At the DFT-PBEsol level, orthorhombic HfO6Pb2Sn in Pmm2 (ε_biax = +3.6% in the (001) plane) shows an energy relative to the unstrained cell of 29.06 meV/atom and a mean in-plane stress, positive in tension of 9.093 GPa. According to DFT-PBEsol, monoclinic HfO2 in P21/c (ε_biax = -3% in the (001) plane) (remark: doubtful) has a hole mass (harmonic mean over directions) of 2.068 m_e and an energy relative to the unstrained cell of 28.94 meV/atom. At the optB88-vdW level, BP in P63/mmc shows a volume of 16.2 Å³ per atom. As measured, BP (F-43m) has a volume of 11.77 Å³/atom (diffraction). According to MACE-MPA-0+D3(BJ) (machine-learned potential), trigonal ordered Mg0.25Zn0.75S in P3m1 (ε_biax = +3% in the (0001) plane) (remark: without LO-TO splitting) has a highest zone-center phonon of 354 cm⁻¹. According to DFT (r2SCAN), orthorhombic ordered GaP0.4As0.6 in Imm2 has a formation energy of -0.48 eV per atom. According to DFT-PBEsol, trigonal CoCu2Pt3 in P3m1 (ε_biax = -1.5% in the (11-20) plane) has a magnetic moment of 0.38 μB per atom. According to optB88-vdW, In5Sn in R32 (on the lattice of Hg5Sn) has a calculated band gap of 0.00 eV. According to DFT-PBEsol, orthorhombic Pd3PtRu2Si3 in Amm2 (ε_biax = +2% in the (001) plane) has a density of states within about 0.2 eV of the Fermi level of 0.541 states/eV per atom, an energy relative to the unstrained cell of 6.240 meV/atom and a mean in-plane stress, positive in tension of 3.739 GPa. At the DFT-PBEsol level, PdNi2Si6 in I4/mmm (at 4.5 GPa) shows a lattice constant a of 3.794 Å, a lattice constant c of 16.98 Å, a density of 5.329 g/cm³, a mean distance to the nearest neighbour of 2.338 Å and a mean distance from the Pd site to its 8 nearest neighbours of 2.461 Å. At the PET-MAD-S 1.6 (machine-learned potential) level, monoclinic Al3CuHf2 in Cm (ε_biax = -3% in the (001) plane) shows a volume of 16.1 Å³ per atom. At the GW (G0W0@PBE) level, stishovite (SiO2) in P42/mnm (+2.4% shear strain between [100] and [001]) shows a calculated band gap of 8.51 eV. When unstrained SiO2 (P42/mnm) is measured, the optical gap is 8.75 eV (single crystal, 290 K, optical absorption threshold). According to DFT (r2SCAN), trigonal CGe2Si2Ta in P3m1 has a density of states within about 0.2 eV of the Fermi level of 0.314 states/eV per atom. At the DFT-PBE level, rhombohedral CuGaO2 in R3m shows a lattice constant a of 3.291 Å, a lattice constant c of 16.05 Å, a density of 5.467 g/cm³, a mean distance to the nearest neighbour of 1.925 Å, a shortest distance from Ga to its first shell of neighbours of 1.865 Å and a longest distance from Ga to its first shell of neighbours of 1.987 Å. Measurements on CuGaO2 (R-3m) find a density of 6.034 g/cm³ (X-ray). At the DFT-PBE level, CsCl-type AlRu (under uniaxial strain of -1.2% in the [001] direction) shows a density of states within about 0.2 eV of the Fermi level of 0.798 states/eV per atom, a mean Fermi velocity of 5.510 10⁵ m/s, an energy relative to the unstrained cell of 1.462 meV/atom and a uniaxial stress, positive in tension of -2.807 GPa. According to DFT-PBEsol, trigonal MgO3Zn2 in P3m1 (under an applied pressure of 8 GPa) has a change in volume of -5.081 %. At the DFT-PBEsol level, monoclinic IrO8RuSr4 in C2/m (remark: doubtful) shows a largest spin moment on one atom of 0.662 μB. According to r2SCAN+D3(BJ), hexagonal MoReS8W2 in P-6m2 (under an applied pressure of 1.5 GPa) has a calculated band gap of 0.00 eV. At the DFT (LDA) level, rhombohedral NiPd in R-3m (initial structure: CuPt type) (remark: doubtful: it includes the strain energy of another functional's geometry) shows a formation energy of 0.14 eV per atom. According to DFT-PBEsol, beta-AlLi in Fd-3m has a formation energy of -0.17 eV per atom. Measurements on it find a formation enthalpy of -48.6 kJ/mol (experimental value quoted from Barin's thermochemical tables). According to r2SCANh, O3-CoNaO2 has a calculated band gap of 3.20 eV. At the revPBE+D3(BJ) level, trigonal Se in P3121 (ε_biax = +1.2% in the (0001) plane) shows an energy relative to the unstrained cell of 0.871 meV/atom and a mean in-plane stress, positive in tension of 0.484 GPa. At the B3LYP level, Pb2TiSnO6 in Pmm2 (-0.5% biaxial strain in the (001) plane) shows a calculated smallest direct gap of 3.462 eV. According to PET-OMat-S (machine-learned potential), rhombohedral Cu4Mg4S5Se3 in R3m has a shear modulus (Hill average) of 8.35 GPa, a Young's modulus (Hill average) of 23.93 GPa, an elastic constant C11 of 79.91 GPa, an elastic constant C12 of 51.27 GPa, an elastic constant C13 of 43.53 GPa and an elastic constant C33 of 92.44 GPa. According to DFT (LDA), rhombohedral AgBiF4 in R-3m (remark: without LO-TO splitting) has a highest zone-center phonon of 419 cm⁻¹. According to DFT-PBEsol, monoclinic ordered Sn0.4Ge0.6Se in C2/m (+2% biaxial (001) strain at constant perpendicular cell length) has an energy relative to the unstrained cell of 8.202 meV/atom and a mean in-plane stress, positive in tension of 2.797 GPa. At the DFT (r2SCAN) level, rock-salt AgF shows a volume of 14.9 Å³ per atom. Experimentally, AgF (Fm-3m) has a volume of 14.89 Å³/atom (diffraction). At the PW91 level, an atomically thin sheet of InScSe2Te (remark: doubtful) shows an ionization energy of 5.12 eV. At the MACE-MPA-0 (machine-learned potential) level, α-GeTe (remark: without LO-TO splitting) shows a highest zone-center phonon of 140 cm⁻¹. As measured, GeTe (R3m) has a highest zone-centre phonon of 122 cm⁻¹ (rhombohedral, A1 mode, Raman). At the PBE+D3(BJ) level, InGaSe2 in R3m (-1.6% biaxial strain in the (0001) plane) shows a strain normal to the (0001) plane of 1.032 %. At the DFT (r2SCAN) level, an atomically thin sheet of ordered InSe0.5S0.5 (remark: doubtful) shows an ionization energy of 6.49 eV. According to DFT-PBE, monoclinic O6TeW in P21 has a calculated band gap of 0.49 eV. According to PET-MAD-S 1.6 (machine-learned potential), CaSi2 in I41/amd has a volume of 20.5 Å³ per atom. In experiments on CaSi2 (P-3m1), the volume is 22.25 Å³/atom (diffraction).